Simulation summary

[r2SCAN] Ca1 Ge1 Ir2 Si1 [#107], (100)-plane biaxial strain: +1%: volume per atom = 17.5 A^3/atom
[r²SCAN+rVV10] Cu1 Rh1 [#38]: volume per atom = 12.7 A^3/atom
[GFN1-xTB (tight binding)] ZrSSe [Pnma] (remark: doubtful: it relaxed to a cell whose proportions differ from the given one's by over 8%): volume per atom = 21.7 A^3/atom
[MACE-MPA-0 (machine-learned potential)] ordered Ga0.5Al0.5N [#26], (001)-plane biaxial strain: -3%: strain-induced change in total energy = 28.28 meV per atom, average in-plane stress (tensile positive) = -14.41 GPa
[WC] Cs3Li3Sb2 [R-3m] (remark: without LO-TO splitting): highest Γ-point phonon frequency = 458 cm-1
[PBEsol] CuAlSe2 [P63/mmc]: volume per atom = 21.7 A^3/atom [expt.: CuAlSe2 (I-42d): volume 21.54 Å³/atom (diffraction)]
[HSE06+D3(BJ)] SiSbSe3 [R-3]: calculated band gap = 1.03 eV
[PBEsol] ordered Mg0.5Cd0.5SiP2 [#82]: volume per atom = 20.8 A^3/atom
[PET-OMat-S (machine-learned potential)] Ge1 Li2 Pb1 Te4 [#121]: c11 = 48.03 GPa, c12 = 21.68 GPa, c13 = 24.34 GPa, c33 = 22.84 GPa, c44 = 10.42 GPa
[r2SCAN] ordered PbS0.6Se0.4 [#166] (remark: doubtful): directional harmonic mean hole mass ⟨1/m_h*⟩⁻¹ = 0.146 m_0
[PBEsol] C1 Co1 N2 [#194]: density of states within about 0.2 eV of the Fermi energy = 0.357 states/eV per atom
[SevenNet-l3i5 (machine-learned potential)] O1 Sc2 Si2 Sr2 [#139]: Voigt–Reuss–Hill shear modulus = 28.37 GPa, Hill Young's modulus E_H = 72.88 GPa, c11 = 96.88 GPa, c12 = 66.63 GPa, c13 = 30.05 GPa, c33 = 76.63 GPa
[MACE-MPA-0 (machine-learned potential)] L21 TaCo2Al: ΔH_f = -0.47 eV atom⁻¹
[r2SCAN] Cd3 Hg3 S3 Se2 Te1 [#8] (remark: doubtful: differences from other cells or methods may come from unequal k-meshes, smearings or other settings): max. Γ phonon freq. (computed cell) = 264.8 cm-1
[HSE06] B1 Cu1 Hg2 Se4 [#82]: calculated band gap = 0.77 eV
[HISS] Mo2 Ti3 [#166]: volume per atom = 16.1 A^3/atom
[HSE06] Ca1 H1 In1 Si1 [#156]: ΔH_f = -0.25 eV atom⁻¹
[HSE06] Cu1 Mg1 [#123]: density of states within about 0.4 eV of the Fermi energy = 0.240 states/eV per atom
[vdW-DF3-opt1] Ba6 S3 Se5 Zr1 [#42]: volume per atom = 34.5 A^3/atom
[r2SCAN] Ba1 Te1 [#194], at 1.5 gigapascals: frequency of the lowest Γ-point optical mode (negative values denote imaginary frequencies) = 61.65 cm-1, ε_∞ (isotropic average) = 5.413, isotropically averaged refractive index n(λ → ∞) = 2.327, birefringence Δn (n_e − n_o) = 0.030 [expt.: Ba1 Te1 (cubic, Fm-3m) at ambient pressure: refractive index 2.44 (at 589 nm, 298 K); Ba1 Te1 (rock-salt, Fm-3m) at ambient pressure: electronic permittivity 5.3]
[MN15-L] Hg1 P2 [#33], [001] axis strained uniaxially by +1.5%: calculated smallest valence-to-conduction band gap at the same k-point = 1.790 eV
[r2SCAN] In2 O1 Sc6 [#225] (remark: without LO-TO splitting): highest Γ-point phonon frequency = 399 cm-1
[PBEsol] MoVFeAl [P4mm], on the lattice of MoMnFeAl: total magnetic moment per atom = 0.45 μB per atom
[GFN1-xTB (tight binding)] wurtzite SiC, (11-20)-plane biaxial strain: +1.5%: strain-induced change in total energy = 7.145 meV per atom, average in-plane stress (tensile positive) = 6.656 GPa
[PBEsol] AlB2-type TiB2 [P6/mmm]: volume per atom = 8.4 A^3/atom [expt.: volume 8.59 Å³/atom (diffraction)]
[vdW-DF-cx] Mg6AuGa [I4/mmm] (remark: doubtful: it includes the strain energy of another functional's geometry): ΔH_f = -0.18 eV atom⁻¹
[PET-OMat-S (machine-learned potential)] Al1 In1 La1 [#194]: frequency of the lowest Γ-point optical mode (negative values denote imaginary frequencies) = -47.73 cm-1
[LDA+SOC] ordered Nb0.5Ta0.5Al5 [#149]: ΔH_f = -0.19 eV atom⁻¹
[PBEsol] Au3AgNi2 [P4/mmm]: volume per atom = 14.7 A^3/atom
[optPBE-vdW] Au2 Nb1 V1 [#123]: bulk modulus = 169 GPa
[HSE06] Cl6 Mo1 Tl2 [#225]: total magnetic moment per atom = 0.22 μB per atom
[r2SCAN] Rb2PbZnF6 [Fm-3m], at 2.5 GPa: a-axis lattice constant = 8.755 Å, density = 5.518 g/cm^3, average nearest-neighbour interatomic distance = 2.261 Å, shortest center-to-vertex distance in the Rb coordination polyhedron = 3.101 Å, maximum distance from Rb to its first-shell neighbors = 3.101 Å, ΔV/V_0 = -3.636 %